Calculations on orthorhombic SnCs (Cmcm) with DFT-LDA yield an atomic volume of 44.9 Å3/atom. In the lab, SnCs (I41/acd) shows a volume of 45.51 Å³/atom (295 K, diffraction). Calculations on tetragonal PbCdSe₂ (P4̄m2) with PET-OMAD-S (machine-learned potential) yield an atomic volume of 33.2 Å3/atom. Calculations on tetragonal ordered In₀.₅Ga₀.₅N (P4̄m2) (uniaxial [001] strain of +1.2%) with SevenNet-0 (machine-learned potential) yield an atomic volume of 13.9 Å3/atom. With DFT-LDA, we obtain for rhombohedral KO₃Br (R3m) (4.5 GPa) an atomic volume of 13.7 Å3/atom. Experiment gives KO3Br (R3m) at ambient pressure a volume of 16.95 Å³/atom (diffraction). Calculations on rock-salt SrS (Fm3̄m) ((001) plane strained biaxially by -0.75%) with PBE+D3(BJ) yield an atomic volume of 26.5 Å3/atom. Experiment gives unstrained SrS (Fm-3m) a volume of 27.26 Å³/atom (diffraction). With DFT (PBE), we obtain for ZnSiN2 (R-3m) (+1.6% biaxial strain in the (0001) plane) an atomic volume of 9.0 Å3/atom. Calculations on NiAs-type SnPt with PET-OMAD-S (machine-learned potential) yield an atomic volume of 20.0 Å3/atom. In the lab, it shows a volume of 19.78 Å³/atom (diffraction). With MACE-MPA-0 (machine-learned potential), we obtain for SrHgO2 (R-3m) (+0.75% biaxial strain in the (0001) plane) an atomic volume of 21.5 Å3/atom. Experimentally, unstrained SrHgO2 (P3221) has a volume of 20.14 Å³/atom (diffraction). With DFT (PBEsol), we obtain for tetragonal B₂NP (P4̄m2) ((001) plane strained biaxially by -0.5%) an atomic volume of 8.5 Å3/atom. Calculations on rhombohedral ordered GaP₀.₅As₀.₅ (R3̄m) with DFT (PBE) yield an atomic volume of 18.8 Å3/atom. With DFT (PBE), we obtain for matlockite-type BaFBr (P4/nmm) an atomic volume of 26.4 Å3/atom. As measured, it has a volume of 25.20 Å³/atom (diffraction). Calculations on D022 Al₃V (I4/mmm) (uniaxial [110] strain of +3%) with PET-OMAD-S (machine-learned potential) yield an atomic volume of 14.7 Å3/atom. Calculations on B2 AlCo (15 GPa) with PET-OMat-S (machine-learned potential) yield an atomic volume of 10.8 Å3/atom. Calculations on anti-NiAs-type NbN (12 GPa) with revPBE yield an atomic volume of 10.5 Å3/atom. As measured, NbN (P63/mmc) at ambient pressure has a volume of 10.55 Å³/atom (diffraction). Calculations on tetragonal GaIn₂PSb₂ (I4̄m2) with PET-OMAD-S (machine-learned potential) yield an atomic volume of 29.3 Å3/atom. With DFT (PBEsol), we obtain for α-GeTe (R3m) ((0001) plane strained biaxially by -2%) an atomic volume of 25.6 Å3/atom. When unstrained GeTe (Fm-3m) is measured, the volume is 27.27 Å³/atom (diffraction). Calculations on hexagonal BaAuAs (P6̄m2) with SevenNet-0 (machine-learned potential) yield an atomic volume of 28.4 Å3/atom. Calculations on normal spinel Al₂MgO₄ ((001) plane strained biaxially by -1.5%) with DFT (PBEsol) yield an atomic volume of 9.4 Å3/atom. In experiments on unstrained Al2MgO4 (Fd-3m), the volume is 9.45 Å³/atom (diffraction). With PET-OMat-S (machine-learned potential), we obtain for rock-salt MgSe (Fm-3m) an atomic volume of 20.9 Å3/atom. Calculations on antifluorite Rb₂Se with PBE+D2 yield an atomic volume of 42.4 Å3/atom. Experiment gives it a volume of 42.97 Å³/atom (diffraction). With RPBE, we obtain for BN (F-43m) (-1% biaxial strain in the (001) plane) an atomic volume of 5.9 Å3/atom. In experiments on unstrained BN (F-43m), the volume is 5.91 Å³/atom (diffraction). Calculations on monoclinic AlBN₂ (Cm) ((001) plane strained biaxially by -0.5%) with DFT-LDA yield an atomic volume of 8.7 Å3/atom. Calculations on C16 CuAl₂ (1.5 GPa) with DFT-LDA yield an atomic volume of 13.8 Å3/atom. In the lab, CuAl2 (I4/mcm) at ambient pressure shows a volume of 14.96 Å³/atom (diffraction). With PBE+D3(BJ), we obtain for rock-salt NaCl (Fm-3m) (+1.6% uniaxial strain along [110]) an atomic volume of 22.2 Å3/atom. When unstrained NaCl (Fm-3m) is measured, the volume is 22.19 Å³/atom (diffraction).